{"formula": "CuZn₆O₇", "sg": "Imm2, orthorhombic", "xc": "DFT-PBE", "E_form [eV per atom]": -1.26}
{"formula": "ordered Al₀.₇₅In₀.₂₅N", "sg": "Pm3̄m, cubic", "xc": "DFT-PBEsol", "remark": "without LO-TO splitting", "highest optical phonon frequency at Γ [cm⁻¹]": 736}
{"formula": "Sr2ZnMoO6", "sg": "I4/m", "expt.": "band gap 2.7 eV (powder, diffuse reflectance)", "xc": "HSE06@PBE", "computed VBM–CBM gap [eV]": 4.23}
{"formula": "ordered In₀.₅Ga₀.₂₅Al₀.₂₅Sb", "sg": "P3m1, trigonal", "case": "-1.2% biaxial strain in the (11-20) plane", "xc": "TPSS", "density of states within about 0.2 eV of the Fermi energy [states/eV per atom]": 0.022}
{"formula": "NaAlTe2", "sg": "Amm2", "xc": "PBE+D3(BJ)", "E_form [eV per atom]": -0.44}
{"formula": "AuInSn₂", "sg": "P3̄m1, trigonal", "xc": "PET-MAD-S 1.6 (machine-learned potential)", "E_form [eV per atom]": -0.05}
{"formula": "ordered Ge₀.₈Sn₀.₂", "sg": "I4̄m2, tetragonal", "xc": "GFN1-xTB (tight binding)", "elastic tensor component C44 [GPa]": 33.95, "Voigt-Reuss-Hill Poisson ratio ν_VRH": 0.317, "Vickers hardness (empirical model) [GPa]": 4.260, "polycrystalline P-wave velocity [km/s]": 4.469, "transverse sound velocity vt of the polycrystalline aggregate [km/s]": 2.314, "Debye temperature derived from elastic moduli [K]": 261.0}
{"formula": "Gd2Mn12As7", "sg": "P-6", "xc": "PBE+U", "E_form [eV per atom]": -0.36}
{"formula": "CdBr₂", "case": "2D sheet, on the lattice of CdCl2", "xc": "GLLB-SC", "effective mass of electrons [m0]": 0.43}
{"formula": "Ge4Si", "sg": "C2/m", "case": "-0.8% biaxial strain in the (100) plane", "xc": "DFT-PBE", "remark": "doubtful: the gap is so narrow that the bands may be inverted", "effective mass of electrons [m0]": 0.12}
{"formula": "SnGeO4", "sg": "Pmn21", "xc": "HSEsol", "computed minimum vertical band gap [eV]": 2.398}
{"formula": "MgFeO₂", "sg": "Pmmm, orthorhombic", "case": "+1% biaxial strain in the (001) plane", "xc": "DFT-PBE", "unit-cell edge length a [Å]": 3.001, "b-axis length [Å]": 3.126, "unit-cell parameter c [Å]": 4.248, "ρ [g/cm³]": 4.673, "mean nearest-neighbour distance [Å]": 2.124, "distance from oxygen to the closest atom in its first coordination shell [Å]": 2.124}
{"formula": "MnS", "sg": "P6₃/mmc, hexagonal", "expt.": "MnS (α, Fm-3m): ordered moment 5 μB (for Mn, low temperature, neutron diffraction)", "xc": "HSEsol", "largest on-site spin moment [μ_B]": 4.283}
{"formula": "BN", "sg": "F4̄3m, cubic", "case": "+2.4% uniaxial strain along [110], other dimensions held", "expt.": "unstrained BN (F-43m): highest zone-centre phonon 1054 cm⁻¹", "xc": "MACE-MPA-0+D3(BJ) (machine-learned potential)", "remark": "without LO-TO splitting", "highest optical phonon frequency at Γ [cm⁻¹]": 983}
{"formula": "C15 HfNi₂", "sg": "Fd3̄m, cubic", "xc": "PET-OMat-S (machine-learned potential)", "bulk modulus [GPa]": 174}
{"formula": "MoReS₄", "sg": "R3m, rhombohedral", "case": "at 4.5 GPa", "xc": "PBE+D3(BJ)", "average volume per atom [Å³ per atom]": 15.9}
{"formula": "ScYO₃", "sg": "R3c, rhombohedral", "case": "on the lattice of ScBiO3", "xc": "MACE-MPA-0+D3(BJ) (machine-learned potential)", "remark": "without LO-TO splitting", "highest optical phonon frequency at Γ [cm⁻¹]": 561}
{"formula": "ordered Hf₀.₅Ti₀.₅Si₀.₅Ge₀.₅", "sg": "Pm, monoclinic", "case": "-3% biaxial strain in the (001) plane", "xc": "DFT-PBE", "density of states within about 0.2 eV of the Fermi energy [states/eV per atom]": 0.357}
{"formula": "Ta2NbCN2", "sg": "Imm2", "case": "-2% biaxial strain in the (001) plane", "xc": "PET-OMat-S (machine-learned potential)", "strain energy [meV per atom]": 16.96, "⟨σ∥⟩ (tension positive) [GPa]": -11.84}
{"formula": "ordered Ge₀.₅Si₀.₅O₂", "sg": "C2, monoclinic", "case": "+1.5% uniaxial strain along [001]", "xc": "DFT-r2SCAN", "remark": "doubtful", "mh* (harmonic average over directions) [m0]": 4.868}
{"formula": "α-SnSe", "expt.": "band gap 0.92 eV (single crystal, grown by chemical vapour transport)", "xc": "DFT-HSE06", "computed VBM–CBM gap [eV]": 1.02}
{"formula": "ordered Hf₀.₂Ti₀.₈Se₂", "sg": "P3̄m1, trigonal", "case": "at 1.5 GPa", "xc": "PBE+D3(BJ)", "density of states within about 0.4 eV of the Fermi energy [states/eV per atom]": 0.297}
{"formula": "Hf₂ZrS₂Se₄", "case": "2D sheet", "xc": "DFT (LDA)", "remark": "doubtful", "E_vac − E_CBM [eV]": 5.22}
{"formula": "LaLuGeI₂", "case": "2D sheet", "xc": "DFT-PBEsol", "remark": "doubtful", "E_vac − E_CBM [eV]": 4.33}
{"formula": "ordered W₀.₅Mo₀.₅O₃", "sg": "P4mm, tetragonal", "xc": "DFT-PBEsol", "unit-cell edge length a [Å]": 5.284, "unit-cell parameter c [Å]": 3.987, "ρ [g/cm³]": 5.606, "mean nearest-neighbour distance [Å]": 1.805, "longest Mo bond length in the first coordination shell [Å]": 1.888}
{"formula": "NaLaZr₂O₆", "sg": "Pmma, orthorhombic", "case": "Pmma order with 67% unlike pairs", "xc": "DFT-PBEsol", "average volume per atom [Å³ per atom]": 13.4}
{"formula": "TiTaCo₆", "sg": "P4/mmm, tetragonal", "xc": "EAM (force field)", "elastic tensor component C44 [GPa]": 99.22, "Voigt-Reuss-Hill Poisson ratio ν_VRH": 0.336, "polycrystalline P-wave velocity [km/s]": 5.335, "transverse sound velocity vt of the polycrystalline aggregate [km/s]": 2.649, "Debye temperature derived from elastic moduli [K]": 381.5}
{"formula": "BiSbSe2Te", "case": "sheet, +4% uniaxial strain along a shortest lattice vector", "xc": "r2SCAN+D3(BJ)", "E_vac − E_CBM [eV]": 4.91}
{"formula": "MgHgS2", "sg": "P-4m2", "xc": "DFT-PBE", "elastic tensor component C13 [GPa]": 45.58, "elastic tensor component C33 [GPa]": 61.61, "elastic tensor component C44 [GPa]": 25.26}
{"formula": "mawbyite (H₂PbFe₂As₂O₁₀)", "case": "spins ferromagnetic", "xc": "HSEsol", "net magnetization [μ_B/atom]": 0.59}
{"formula": "ordered Sc₀.₅In₀.₅N", "sg": "R3̄m, rhombohedral", "xc": "WC", "remark": "without LO-TO splitting", "highest optical phonon frequency at Γ [cm⁻¹]": 579}
{"formula": "cotunnite-type CaH₂", "sg": "Pnma, orthorhombic", "case": "-2.4% biaxial strain in the (010) plane", "xc": "HSE06@PBE", "computed VBM–CBM gap [eV]": 4.06}